Simulation summary

- PbCu2O4 in I4_1/a, No. 88: r2SCANh magnetic moment 0.00 μB per atom
- Sb2SeBr in R-3m, No. 166: r2SCAN+rVV10 density 5.35 g/cm³, energy above competing phases 53 meV/atom, cohesive energy 2.76 eV/atom
- RbCu2FeS3 in Pmm2: r2SCAN+rVV10 density 4.48 g/cm³, energy above competing phases 43 meV/atom, cohesive energy 3.98 eV/atom, states at Fermi level 0.14 per eV per atom
- Li4CuAl3O8 in R-3m, No. 166: r2SCAN magnetic moment 0.00 μB per atom
- CsAu (caesium auride) in Fm-3m, No. 225: r2SCAN+rVV10 volume 45.4 Å³ per atom; vs lab value: CsAu (Pm-3m): volume = 38.71 Å³/atom (diffraction)
- Ta3VC4 in Pm-3m, No. 221: r2SCAN largest atomic moment 1.30 μB, magnetisation 0.00 T, size of the spin polarisation at Fermi level 0.0 %, lead of parallel spins over the best other order -172 meV per magnetic atom
- Ag3Au5Se2S2 in P2/m, No. 10: r2SCAN+rVV10 formation energy -0.07 eV per atom
- MnBO3 in R-3: HSE06 largest atomic moment 4.31 μB, magnetisation 0.26 T, lead of parallel spins over the best other order -3 meV per magnetic atom